DFT results

According to PET-OMAD-S (machine-learned potential), Ti2PdN in R3m (remark: without LO-TO splitting) has a maximum zone-center phonon frequency (no LO-TO splitting) of 632 cm^-1.

At the DFT-LDA level, SrIrGe2 in R-3m shows a lowest Γ-point phonon frequency excluding acoustic modes (imaginary reported as negative) of 76.38 cm^-1.

According to hybrid DFT (HSE06), A15 V3Pt in Pm-3n (+0.8% biaxial strain in the (001) plane) has an atomic volume of 14 Å³ per atom. When unstrained V3Pt (Pm-3n) is measured, the volume is 13.95 Å³/atom (diffraction).

According to PET-MAD-S 1.6 (machine-learned potential), BaSrPCl in R3m, rhombohedral (remark: without LO-TO splitting) has a maximum zone-center phonon frequency (no LO-TO splitting) of 236 cm^-1.

According to DFT (PBEsol), palladium in Fm-3m, cubic has an electron-phonon coupling parameter of 0.329 and an electronic mean free path ℓ at room temperature of 7.673 nm.

At the PET-OMAD-S (machine-learned potential) level, hexagonal close-packed aluminum (sheared by +1.2% between the [1-100] and [0001] axes) shows a lowest Γ-point phonon frequency excluding acoustic modes (imaginary reported as negative) of 140.3 cm^-1.

At the DFT-LDA level, WMoGa in I4mm shows a D(E) averaged from about 0.2 eV below to about 0.2 eV above EF of 0.810 states/eV per atom and a mean Fermi speed of 3.453 10⁵ m/s.

At the DFT (PBEsol) level, Pb2CdSeS2 in C2/c, monoclinic (remark: doubtful: it relaxed to a cell whose proportions differ from the given one's by over 8%) shows an electron effective mass m* of 0.18 m₀.